Crystal & Symmetry & Case & observed & Method & Remark & Result \\
\hline
InScAsI & P-6m2 & - & - & r²SCAN & - & density of states within about 0.2 eV of the Fermi level 0.356 states/eV per atom \\
Pb2FeTaO6 & Pmm2 & biaxial ε_∥ = +1%, (010) plane & unstrained Pb2FeTaO6 (alloy, R3m): ordered moment 3.08 μB (for Fe, 10 K, neutron powder diffraction) & PBE & not the ground state & density of states within about 0.2 eV of the Fermi level 0.195 states/eV per atom; spin polarisation near the Fermi level -51.46 %; largest spin moment on one atom 3.714 μB; energy relative to the unstrained cell 0.957 meV/atom; mean in-plane stress, positive in tension 1.653 GPa \\
MoVS4 & P-6m2 & - & - & vdW-DF-cx & - & density of states within about 0.2 eV of the Fermi level 0.315 states/eV per atom; spin polarisation near the Fermi level -36.87 %; largest spin moment on one atom 0.770 μB \\
hcp Ir & P63/mmc & at 20 GPa & - & TPSS & - & density of states within about 0.2 eV of the Fermi level 1.086 states/eV per atom \\
LaRu2P2 & I4/mmm & - & - & RPBE & - & density of states within about 0.2 eV of the Fermi level 0.493 states/eV per atom \\
Al3N2As & P3m1 & - & - & PBE & - & density of states within about 0.2 eV of the Fermi level 0.175 states/eV per atom \\
Ti3NbN4 & Cmmm & fixed Zr3NbN4 cell & - & optB88-vdW & - & density of states within about 0.2 eV of the Fermi level 0.557 states/eV per atom \\
AuPb4 & Ccce & - & - & LAK & - & density of states within about 0.2 eV of the Fermi level 0.475 states/eV per atom \\
ordered InAs0.5Sb0.5 & C222 & [100] axis strained by -1.5%, remaining dimensions unchanged & - & PBE & - & density of states within about 0.2 eV of the Fermi level 0.415 states/eV per atom; energy relative to the unstrained cell 1.713 meV/atom; uniaxial stress, positive in tension -1.174 GPa \\
La3Si2 & P4/mbm & pressurized to 2 GPa & - & RPBE & - & density of states within about 0.2 eV of the Fermi level 1.127 states/eV per atom \\
fcc Ni & - & - & ordered moment 0.6 μB (fcc, for Ni, 0 K, neutron diffraction) & PBE & - & density of states within about 0.2 eV of the Fermi level 1.668 states/eV per atom; mean Fermi velocity 2.846 10⁵ m/s; spin polarisation near the Fermi level -79.20 %; largest spin moment on one atom 0.702 μB \\
AgGaSSe & Amm2 & - & - & PBE+D3(BJ) & - & density of states within about 0.2 eV of the Fermi level 0.212 states/eV per atom; mean Fermi velocity 8.728 10⁵ m/s \\
VWN2 & Imm2 & under uniaxial strain of -1% in the [100] direction & - & PBEsol & - & density of states within about 0.2 eV of the Fermi level 0.487 states/eV per atom; mean Fermi velocity 4.202 10⁵ m/s; energy relative to the unstrained cell 1.874 meV/atom; uniaxial stress, positive in tension -6.629 GPa \\
CuAlS2 & Amm2 & - & - & LDA & - & density of states within about 0.2 eV of the Fermi level 0.153 states/eV per atom; mean Fermi velocity 9.224 10⁵ m/s \\
Si2CGe & P3m1 & [0001] axis strained by -3.6%, remaining dimensions unchanged & - & LDA & - & density of states within about 0.2 eV of the Fermi level 0.202 states/eV per atom; mean Fermi velocity 5.253 10⁵ m/s; energy relative to the unstrained cell 19.75 meV/atom; uniaxial stress, positive in tension -12.74 GPa \\
CrN & Fm-3m & fixed NbN cell & unstrained CrN (Fm-3m): ordered moment 2.4 μB (for Cr, in the orthorhombic phase below the Néel point, by neutron diffraction) & MS2 & - & density of states within about 0.2 eV of the Fermi level 0.072 states/eV per atom; spin polarisation near the Fermi level 42.48 %; largest spin moment on one atom 2.982 μB \\
TaNb2C3 & P-6m2 & - & - & LDA & - & density of states within about 0.2 eV of the Fermi level 0.842 states/eV per atom \\
La2Au3Sb & Pmm2 & +1% biaxial strain in the (001) plane, other dimensions held & - & PBEsol & - & density of states within about 0.2 eV of the Fermi level 0.540 states/eV per atom \\
ZrVW & Imma & - & - & PBE & - & density of states within about 0.2 eV of the Fermi level 1.197 states/eV per atom \\
rock salt TiN & Fm-3m & - & - & PBEsol+SOC & - & density of states within about 0.2 eV of the Fermi level 0.420 states/eV per atom; mean Fermi velocity 7.095 10⁵ m/s \\
IrPtSi2 & P21/m & - & - & PBE & - & density of states within about 0.2 eV of the Fermi level 0.136 states/eV per atom \\
FePtNi6 & P4/mmm & shear strain of +1.12% between the [100] and [001] directions & - & r²SCAN & - & density of states within about 0.2 eV of the Fermi level 0.965 states/eV per atom; spin polarisation near the Fermi level -66.99 %; largest spin moment on one atom 3.103 μB \\
TaSi4Ge5 & Cm & - & - & GFN1-xTB (tight binding) & - & density of states within about 0.2 eV of the Fermi level 0.826 states/eV per atom \\
EuAl2Si2 & P-3m1 & - & - & WC & doubtful & density of states within about 0.2 eV of the Fermi level 0.565 states/eV per atom; spin polarisation near the Fermi level 72.83 % \\
CoRh4Al5 & P4/m & - & - & r²SCAN & - & density of states within about 0.2 eV of the Fermi level 0.274 states/eV per atom \\
CoCuGe2 & Pmn21 & biaxial ε_∥ = +0.5%, (100) plane & - & PBEsol & - & density of states within about 0.2 eV of the Fermi level 0.400 states/eV per atom; energy relative to the unstrained cell 0.279 meV/atom; mean in-plane stress, positive in tension 0.675 GPa \\
Pd4AuAgSn4 & Pm & - & - & r²SCAN & - & density of states within about 0.2 eV of the Fermi level 0.328 states/eV per atom \\
FeCo5 & Cm & shear strain of +3.6% between the [001] and [010] directions & - & PBEsol & - & density of states within about 0.2 eV of the Fermi level 0.936 states/eV per atom; spin polarisation near the Fermi level -52.63 %; largest spin moment on one atom 2.401 μB; energy relative to the unstrained cell 3.620 meV/atom; shear stress 3.035 GPa \\
AgCuAl2 & P4/mmm & - & - & r²SCAN & - & density of states within about 0.2 eV of the Fermi level 0.333 states/eV per atom; mean Fermi velocity 9.220 10⁵ m/s \\
InBNP & Cm & - & - & rev-vdW-DF2 & - & density of states within about 0.2 eV of the Fermi level 0.337 states/eV per atom; mean Fermi velocity 4.814 10⁵ m/s \\
CuC2N2S2 & P-1 & - & - & PBE+D3(BJ) & - & density of states within about 0.2 eV of the Fermi level 0.244 states/eV per atom \\
AuO2F6 & P-1 & biaxial ε_∥ = +1.5%, (001) plane & - & rev-vdW-DF2 & doubtful: the average over energy may be far from the value at the Fermi level itself, and can even change the other way & density of states within about 0.2 eV of the Fermi level 1.012 states/eV per atom \\